r2SCAN+rVV10 gives CuGa2AsTe2 (space group I-4m2) a volume of 25.4 Å3/atom.
r2SCAN+rVV10 gives AgVP$_2$Te$_6$ (space group P1) (remark: the magnetic order is undecided) a largest site-resolved magnetic moment of 1.93 μB, a magnetisation μ$_{0M}$ of 0.08 T and an energy of the lowest non-ferromagnetic order relative to the ferromagnetic state of 2 meV per magnetic atom.
r2SCAN predicts that NaGeSbTe$_3$ (space group P3m1) has a modulus of rigidity (G) of 21 GPa and a Young's modulus E of 53 GPa.
r2SCAN predicts that FeCoPd6 (space group P4/mmm) has a ρ$_{calc}$ of 10.91 g/cm³, an energy relative to competing phases of 36 meV per atom, an E$_{coh}$ of 4.32 eV/atom and a DOS at the Fermi level of 0.67 per eV per atom.
r2SCAN+rVV10 gives L10 MgIn a ρ$_{calc}$ of 5.16 g/cm³, an E$_{coh}$ of 2.37 eV/atom and a DOS at the Fermi level of 0.352 per eV per atom.
r2SCAN gives Pd$_5$AlTe (space group P4/mmm) a net magnetic moment μ of 0.00 μB per atom.
HSE06 gives LaGaO$_3$ (space group Imma) a computed smallest direct gap of 5.34 eV and a ρ$_{calc}$ of 7.25 g/cm³. In experiments on LaGaO3 (Pnma), the band gap is 4.4 eV. In experiments on LaGaO3 (perovskite, Pnma), the density is 7.208 g/cm³ (from unit-cell volume).
r2SCAN+rVV10 gives TaOsB (space group Pmma) a ρ$_{calc}$ of 17.36 g/cm³, an energy relative to competing phases of 8 meV per atom, an E$_{coh}$ of 8.35 eV/atom and a DOS at the Fermi level of 0.46 per eV per atom.
r2SCAN gives the (010) surface of Cd3Se2S (space group Cc) a γ$_{surf}$ of 0.39 J/m².
the study of doping limits (r2SCAN+rVV10, against HSE06's band edges) predicts that Cu2CdGeSe3S (space group Cm) has an upper limit of the Fermi level under n-type doping, measured down from the CBM of 0.34 eV, an E$_{pin}$(p-type) − E$_{VBM}$ of 0.05 eV and a higher of the two doping limits, each measured into the gap from its band edge of 0.34 eV.
r2SCAN gives Nb2Co3Ga (space group P63/mmc) a bulk modulus K of 189 GPa.
r2SCAN gives Nb$_3$VMo$_3$Ru (001) (space group Pmmm) a γ$_{surf}$ of 2.80 J/m².
r2SCAN predicts that a neutral missing O atom (V$_\text{O}$) in CuNi$_3$O$_6$ (space group R3) has a change in net spin moment caused by a single vacancy of 2 μB.
DD-RSH-CAM with spin-orbit coupling gives Rb$_2$TiW$_3$O$_{12}$ (space group R$\bar{3}$m) a computed energy by which the lowest direct gap exceeds the band gap with the DD-RSH-CAM functional of 0.08 eV.
r2SCAN+rVV10 predicts that orthorhombic LaScO3 (space group Pnma) has a net magnetic moment μ of 0.00 μB per atom.
r2SCAN gives Mg2TiO4 (space group P4122) a volume of 10.7 Å3/atom.
r2SCAN predicts that Sc3NbO (space group Pm-3m) has a modulus of rigidity (G) of 51 GPa and a Young's modulus E of 132 GPa.
r2SCAN+U gives Zn$_{15}$V$_{16}$SbO$_{48}$ (space group P1) a ρ$_{calc}$ of 5.23 g/cm³ and an energy relative to competing phases of 34 meV per atom.
r2SCAN gives CuAu-ordered InGaSb$_2$ (112) (remark: on (112), C next to Ga, O to Ga and Sb) a dissociative chemisorption energy of CO$_2$ with fragments on neighbouring sites at the r²SCAN level of 1.06 eV.
r2SCAN+rVV10 predicts that Tl$_3$VSe$_2$S$_2$ (111) (space group Fmm2) (remark: may be polar) has a γ$_{surf}$ of 0.37 J/m².
r2SCAN gives ScMg$_2$Au$_3$ (space group P$\bar{3}$m1) a formation energy per atom of -0.72 eV/atom.
r2SCAN+rVV10 predicts that BiInTe (space group P$\bar{3}$m1) has a volume of 36.4 Å3/atom.
r2SCAN+rVV10 gives EuOBr (space group P4/nmm) an exfoliation energy per unit area of 19.4 meV/Å^2 and an exfoliation energy excluding the vdW contribution of 4 meV/Å^2.
r2SCAN predicts that interstitial H (H$_\text{i}$) in TaPd$_9$Sn$_2$ (space group P4/mmm) has a binding energy (BE) of one additional H atom of -0.21 eV, a V(host + one H atom) − V(host) of 2.4 Å³ and a net spin moment change of the simulation cell after inserting one hydrogen atom of 0.00 μB.
HSE06 predicts that chalcopyrite-type CuPN$_2$ has a computed bandgap energy of 3.33 eV.
r2SCAN predicts that ScPd2Si (space group Pnma) has a formation energy per atom of -0.95 eV/atom.
r2SCAN predicts that Hg$_{16}$Cd$_{15}$TcO$_{16}$Se$_{16}$ (space group P1) (remark: the magnetic order is undecided) has a largest site-resolved magnetic moment of 1.99 μB, a magnetisation μ$_{0M}$ of 0.03 T, a magnitude of the spin polarization at the Fermi level of 1 % and an energy of the lowest non-ferromagnetic order relative to the ferromagnetic state of 2 meV per magnetic atom.
the study of doping limits (r2SCAN, against HSE06's band edges) predicts that Y2Ge2O7 (space group P43212) has an upper limit of the Fermi level under n-type doping, measured down from the CBM of 0.97 eV and an E$_{pin}$(p-type) − E$_{VBM}$ of 1.94 eV.
r2SCAN gives SrLaCuS$_3$ (space group Pnma) an elongation of the crystal's equilibrium form of 1.04, a flatness of the minimum-surface-energy crystal shape of 1.24, a relative area of the most exposed facet family in the Wulff construction of 51 %, a weighted surface energy of the Wulff shape of 0.595 J/m², a formation energy E$_f$ of 5 nm NPs of -1.868 eV/atom and a sphericity of the Wulff shape of 0.89.
r2SCAN predicts that HgHf$_4$N$_3$ (10$\bar{1}$2) (space group P6$_3$/mmc) has a γ$_{surf}$ of 1.98 J/m².
an estimate of Ce³⁺'s light (r2SCAN+U ΔSCF and a learned potential's force constants, scaled to measurement) predicts that Sr$_2$LaSbO$_6$ (space group P2$_1$/c) has an estimated Ce³⁺ 5d→4f emission energy of 2.73 eV.
r2SCAN gives Hf$_{16}$Ti$_{16}$C$_{32}$N (space group Cm) (spin-paired calculation) a computed bandgap energy of 0.00 eV.